Calculated properties

Calculations on FeB-type LaSi (Pnma) with PBE+D3 yield a net magnetization of 0.00 μB per atom.

Calculations on Cu1 Hg1 O6 Se2 (P2₁/c, #14) with DFT (LDA) (remark: in its own antiferromagnetic order) yield a net magnetization of 0.00 μB per atom.

Calculations on nickel(II) sulfate (NiSO₄) (Cmcm, #63) with BEEF-vdW (remark: in its own antiferromagnetic order) yield a net magnetization of 0.00 μB per atom.

With LAK, we obtain for K2EuSiSe5 (P21/c) a net magnetization of 0.78 μB per atom.

Calculations on ilmenite-type nickel(II) titanate with r²SCAN+D4 (remark: in its own antiferromagnetic order) yield a net magnetization of 0.00 μB per atom. In experiments on NiTiO3 (R-3), the saturation moment per atom is 0.446 μB (in a saturating field, 1.5 K, pulsed-field magnetisation).

With vdW-DF2, we obtain for C15 Laves phase TaV₂ a net magnetization of 0.00 μB per atom.

Calculations on cobalt chromite spinel with r²SCANh yield a net magnetization of 0.43 μB per atom. When it is measured, the net moment is 0.0114 μB/atom (the net moment of a conical spiral, on a single crystal).

Calculations on B27 iron monoboride with BEEF-vdW (remark: in its own antiferromagnetic order) yield a net magnetization of 0.00 μB per atom. Measurements on FeB (Pnma) find a saturation moment per atom of 0.56 μB (FeB type, bulk magnetic measurements).

Calculations on C15 YFe₂ with DFT-PBE yield a net magnetization of 1.05 μB per atom. Measurements on YFe2 (Fd-3m) find a saturation moment per atom of 0.967 μB (cubic, magnetization).

Calculations on BaNd2CuO5 (P4/mbm) with DFT-PBEsol (remark: in its own antiferromagnetic order; 4f moments left out) yield a net magnetization of 0.00 μB per atom.

Calculations on Na1 S2 Yb1 (R3̄m, #166) with r²SCAN+D4 (remark: in its own antiferromagnetic order) yield a net magnetization of 0.00 μB per atom. Measurements on Na1 S2 Yb1 (R-3m) find a saturation moment per atom of 0.4 μB (in a saturating field, in the basal plane, high-field magnetization).

Calculations on tetragonal trinickel phosphide with r²SCAN+D3 yield a net magnetization of 0.00 μB per atom.

With vdW-DF-cx, we obtain for tetragonal triuranium silicide a net magnetization of 0.00 μB per atom.

With PBE0, we obtain for Cr3 Ir1 (Pm3̄n, #223) a net magnetization of 0.04 μB per atom.

Calculations on Ce1 Os4 P12 (Im3̄, #204) with hybrid DFT (HSE06) (remark: in its own antiferromagnetic order) yield a net magnetization of 0.00 μB per atom.

With optB88-vdW, we obtain for cubic gadolinia a net magnetization of 0.00 μB per atom.